Computed values

crystal	symmetry	system	measured	functional	remark	result
ordered W0.5Mo0.5Se3	P4/mmm, #123	-	-	DFT (r2SCAN)	-	N(E) within ~0.2 eV of EF 0.714 states/eV per atom
ZnZr2	I4/mmm, #139	-	-	DFT-PBE	-	N(E) within ~0.2 eV of EF 1.093 states/eV per atom; mean Fermi velocity ⟨vF⟩ 3.157 10⁵ m/s; G_VRH 35.01 GPa; polycrystalline Young's modulus (Hill) 93.83 GPa; single-crystal elastic constant C11 135.2 GPa; single-crystal elastic constant C12 70.23 GPa
Cd4CuAs3	P-6m2, #187	P = 1 GPa	-	DFT-PBEsol	-	V/N 21.0 Å3/atom
ordered Sn0.25Ge0.75O2	C2/m, #12	+0.5% [001] uniaxial strain	-	rigid-ion Morse (force field)	-	strain energy 0.221 meV per atom; tension-positive uniaxial stress 1.451 GPa
WGeO4	P2/c, #13	-	-	DFT (r2SCAN)	-	calculated direct band gap 2.382 eV
ordered Ge0.2Si0.8C	I-4m2, #119	+1.6% (001) biaxial strain	-	DFT-PBE	-	strain energy 6.653 meV per atom; mean biaxial stress (tension positive) 6.177 GPa
ScGaN2	Cm	-0.75% biaxial strain in the (001) plane	-	DFT (LDA)	-	hole effective mass (harmonic mean over directions) 0.524 m_e; strain energy 1.232 meV per atom; mean biaxial stress (tension positive) -2.052 GPa
Zn3Cd3STe5	Pmmm	-	-	DFT (r2SCAN)	doubtful: it includes the strain energy of another functional's geometry	formation energy -0.33 eV per atom
ordered ZrSe0.75S0.25	Pm-3m, #221	-	-	DFT (r2SCAN)	-	V/N 19.9 Å3/atom
Suzuki phase MgLi6F8	-	+1% (110) biaxial strain	-	DFT-PBEsol	-	strain energy 0.689 meV per atom; mean biaxial stress (tension positive) 1.252 GPa
CrMn3GeO7	P6_3, #173	-	-	DFT (r2SCAN)	-	largest local spin magnetic moment μ_spin 4.400 μ_B
NiB	Pnma	-	NiB (Cmcm): volume = 8.02 Å³/atom (diffraction)	DFT-PBEsol	-	V/N 7.9 Å3/atom
Sc4InAlN6	C2/m	-1% uniaxial strain along [001]	-	DFT (r2SCAN)	-	V/N 11.0 Å3/atom
rutile tin(IV) oxide	P4_2/mnm, #136	-0.75% [100] uniaxial strain	unstrained SnO2 (P42/mnm): volume = 11.97 Å³/atom (diffraction)	DFT-PBE	-	V/N 12.9 Å3/atom
CuMgP	Pnma, #62	+1.8% shear, axes [001] and [010]	-	DFT-PBE	-	mean NN distance 2.470 Å; min. Cu–1NN distance 2.406 Å; longest Cu bond length in the first coordination shell 2.477 Å
Al4PAs3	Amm2	-	-	PBE+D3	doubtful: it includes the strain energy of another functional's geometry	ΔE vs. I-42m order 3.106 meV per atom